First-principles data

Compound; Symmetry; Functional; V/N [Å³/atom]; measured
Pr4Y5Pt6; R3; r2SCAN; 25.6; -
ZrMoP; P-62m; r2SCAN; 16.0; -
lanthanum rhodate (LaRhO3); R-3c; r2SCAN; 12.4; LaRhO3 (Pnma): volume 12.43 Å³/atom (294 K, diffraction)
Ce2Ac2O7; Fd-3m; r2SCAN; 16.8; -